| Formula | Space group | System | lab value | Functional | Remark | Result |
|---|---|---|---|---|---|---|
| Cr3MoRu2 | R-3m | - | - | PBEsol | - | longitudinal wave velocity of the polycrystalline aggregate 6.763 km s⁻¹; transverse sound velocity v_t of the polycrystalline aggregate 3.562 km s⁻¹; Debye characteristic temperature from elastic data 507.6 K |
| InGaAl₄P₆ | P3m1 | -1% (0001) biaxial strain | - | r2SCAN | - | strain-induced change in total energy 2.573 meV per atom; average in-plane stress (σ_xx + σ_yy)/2 (tensile > 0) -1.960 GPa |
| Zn₅S₂Se₂Te | I-4m2 | - | - | r2SCAN | - | calculated direct band gap 1.664 eV |
| SrCaAu₂Ga₂ | P-3m1 | under uniaxial strain of +1.5% in the [1-100] direction | - | SevenNet-0 (machine-learned potential) | without LO-TO splitting | ω_max(Γ) 176 cm⁻¹ |
| TiTa3Nb2N6 | R32 | - | - | r2SCAN | - | enthalpy of formation -1.38 eV atom⁻¹ |
| Tl₃TaS₄ | I-43m | - | - | r2SCAN | - | enthalpy of formation -0.84 eV atom⁻¹ |
| alpha-Zr₂N₂S | - | [0001] axis strained by -2.4%, remaining dimensions unchanged | - | r2SCAN | - | average nearest-neighbor distance ⟨d_NN⟩ 2.266 Å; shortest Zr–X distance (X in the first shell) 2.135 Å; longest center-to-vertex distance in the Zr coordination polyhedron 2.147 Å |
| CaHgF4 | P4/nmm | 2 + 2 superlattice | - | PBEsol | - | arithmetic mean of the Voigt and Reuss shear moduli 26.86 GPa; modulus of elasticity (Hill average) 73.60 GPa; polycrystalline Poisson's ratio ν (Hill average) 0.370; longitudinal wave velocity of the polycrystalline aggregate 4.529 km s⁻¹; transverse sound velocity v_t of the polycrystalline aggregate 2.057 km s⁻¹; Debye characteristic temperature from elastic data 287.8 K |
| HfPdCuIn | F-43m | - | - | PBEsol | - | enthalpy of formation -0.47 eV atom⁻¹ |
| InAlP₂ | P-4m2 | ε_biax = +1.5% in the (110) plane, all other strains zero | - | BEEF-vdW | - | strain-induced change in total energy 5.021 meV per atom; average in-plane stress (σ_xx + σ_yy)/2 (tensile > 0) 2.217 GPa |
| BeO | P42/mnm | +2% biaxial strain in the (110) plane, other dimensions held | unstrained BeO (P63mc): band gap = 10.6 eV | evGW@r2SCAN | - | calculated VBM–CBM gap 10.60 eV |
| Zn₂Mg₂SeTe₃ | R3m | under uniaxial strain of -2% in the [11-20] direction | - | HSE06 | - | average volume per atom 29.3 Å^3/atom |
| In₃Ga₅P₂As₆ | R3m | ε_biax = +1.6% in the (0001) plane, all other strains zero | - | MACE-MPA-0+D3(BJ) (machine-learned potential) | - | strain-induced change in total energy 5.769 meV per atom; average in-plane stress (σ_xx + σ_yy)/2 (tensile > 0) 2.277 GPa |
| strontium carbonate | R3m | under uniaxial strain of -0.75% in the [0001] direction | - | PBE0-1/3 | - | calculated VBM–CBM gap 7.91 eV |
| CdHgSnSiBi₄ | I-4 | - | - | HSE06 | - | mixing enthalpy with respect to I-4 Hg₂SnSiBi₄ and I-4 Cd₂SnSiBi₄ 1.422 meV per atom |
| AgCuCdSiS₄ | I-4 | - | - | Hartree-Fock | doubtful: it relaxed to a cell whose proportions differ from the given one's by over 8% | arithmetic mean of the Voigt and Reuss shear moduli 20.98 GPa; modulus of elasticity (Hill average) 54.87 GPa; elastic stiffness coefficient c11 72.97 GPa; elastic stiffness coefficient c12 44.04 GPa; elastic stiffness coefficient c13 34.92 GPa |
| Cs₂CaS₂O₈ | R-3m | - | - | RS-DDH | - | calculated direct band gap 9.331 eV |
| indium monosulfide | Fmm2 | - | InS (Pnnm): volume = 23.29 Å³/atom (diffraction) | LDA | - | average volume per atom 25.4 Å^3/atom |
| InAlSb₂ | Cmmm | - | - | r2SCAN | - | enthalpy of formation 0.08 eV atom⁻¹ |
| GdAuF6 | R-3 | - | - | HSE06 | - | enthalpy of formation -2.49 eV atom⁻¹ |
| MgAg2PbSe4 | I-42m | - | - | HSE06 | - | average volume per atom 28.3 Å^3/atom |
| CsLaHgBr₆ | P312 | pressure: 1 GPa | - | SevenNet-0 (machine-learned potential) | - | lowest ω_opt(Γ) (< 0 if imaginary) 18.94 cm⁻¹ |
| Zr2MnRh | P4/mmm | - | - | OFR2 | - | average DOS within approximately ±0.4 eV of the Fermi level 0.453 states/eV per atom |
| BaZn₂AgGa | I4mm | - | - | PBEsol | - | elastic stiffness coefficient c33 72.20 GPa; elastic stiffness coefficient c44 19.23 GPa; maximum phonon frequency at Γ (simulation cell) 183.1 cm⁻¹; mixing enthalpy with respect to I4mm BaZn₃Ga and I4mm BaAg₃Ga -8.946 meV per atom; polycrystalline Poisson's ratio ν (Hill average) 0.389; longitudinal wave velocity of the polycrystalline aggregate 3.278 km s⁻¹ |